DFT results

[HSE06] Ba2HfSnO6 (barium hafnium tin oxide) (Fm-3m, No. 225): computed least direct gap = 5.83 eV
[HSE06] NaBS2O8 (P222, No. 16): computed least direct gap = 8.11 eV
[HSE06] TaTe2Br6 (C2/m, No. 12): computed least direct gap = 1.44 eV
[HSE06] Na2Ag2GeO4 (Pban, No. 50): computed least direct gap = 2.10 eV
[HSEsol] Cd2SiTe4 (I-42m): computed least direct gap = 2.43 eV, density = 5.41 g/cm³
[HSE06] V2MoO8 (vanadium molybdenum oxide) (P1, No. 1): computed least direct gap = 4.31 eV
[r2SCAN+U+rVV10] potassium tetrafluoromanganate(III) (KMnF4) (C2/m, No. 12): computed least direct gap = 2.56 eV
[HSE06] SrZn2P2 (strontium zinc phosphide) (P-3m1, No. 164): computed least direct gap = 1.79 eV [expt.: smallest direct gap 1.89 eV (powder, diffuse reflectance)]